Calculated properties

Formula & Symmetry & Theory & Atomic volume [Å3/atom] & experimental value \\
\hline
SnSi$_5$ & Imm2 & DFT-PBEsol & 22.1 & - \\
W$_4$Cr & R$\bar{3}$m & PET-OMat-S (machine-learned potential) & 15.4 & - \\
Cs2Pd3S4 & Fmmm & optB88-vdW & 26.8 & Cs2Pd3S4 (C2/m): volume 25.94 Å³/atom (diffraction) \\
rhombohedral MoS$_2$ & - & rev-vdW-DF2 & 17.8 & volume 17.73 Å³/atom (diffraction) \\
ordered Ge$_{0.5}$Si$_{0.5}$O$_2$ & Pmmm & SevenNet-0 (machine-learned potential) & 8.9 & - \\
GaBAl$_2$As$_2$Sb$_2$ & Cm & DFT-PBEsol & 22.9 & - \\
LiAg$_2$Cd & Fm$\bar{3}$m & DFT-PBEsol & 16.9 & - \\
GeCSi2O8 & C2 & MACE-MPA-0 (machine-learned potential) & 12.5 & - \\
Ta$_4$NbWC$_2$N$_4$ & Imm2 & DFT-PBE & 11.6 & - \\
ordered In$_{0.5}$Al$_{0.25}$Ga$_{0.25}$S$_{0.25}$Se$_{0.75}$ & P3m1 & PET-OMat-S+D3(BJ) (machine-learned potential) & 25.9 & - \\
Sb2Se3 & Pnma & SevenNet-0+D3(BJ) (machine-learned potential) & 26.1 & volume 27.09 Å³/atom (diffraction) \\
Cs5KZnSe4 & Cc & DFT-PBE & 41.0 & - \\
SnO & Pmn2$_1$ & PET-OMAD-S+D3(BJ) (machine-learned potential) & 16.5 & SnO (P4/nmm): volume 18.13 Å³/atom (296 K, diffraction) \\
Ba$_3$LaAs$_2$ & Immm & PET-OMAD-S (machine-learned potential) & 34.1 & - \\
LiBiHfTiO$_6$ & R3 & SevenNet-l3i5 (machine-learned potential) & 12.5 & - \\
CdAgZn2 & Fm-3m & DFT-PBEsol & 16.1 & - \\
Cr$_2$GaC MAX phase & P6$_3$/mmc & DFT-PBEsol & 10.7 & - \\
ordered PbGeS$_{1.5}$Te$_{1.5}$ & Cm & DFT (LDA) & 25.0 & - \\
Ir$_4$Cd & R$\bar{3}$m & PET-OMAD-S (machine-learned potential) & 14.8 & - \\
tetragonal SrTiO$_3$ & - & DFT-r2SCAN & 11.9 & volume 11.84 Å³/atom (diffraction) \\
HfIrSi$_2$ & Pmn2$_1$ & DFT-PBE & 15.4 & - \\
CrMoO6 & Pm & r2SCAN+rVV10 & 14.2 & - \\
ordered LiAl$_{0.25}$Ga$_{0.75}$O$_2$ & C2 & MACE-MPA-0 (machine-learned potential) & 11.5 & - \\
ordered Cd$_{0.125}$Hg$_{0.25}$Zn$_{0.625}$S & Pm & PBE+D3(BJ) & 21.4 & - \\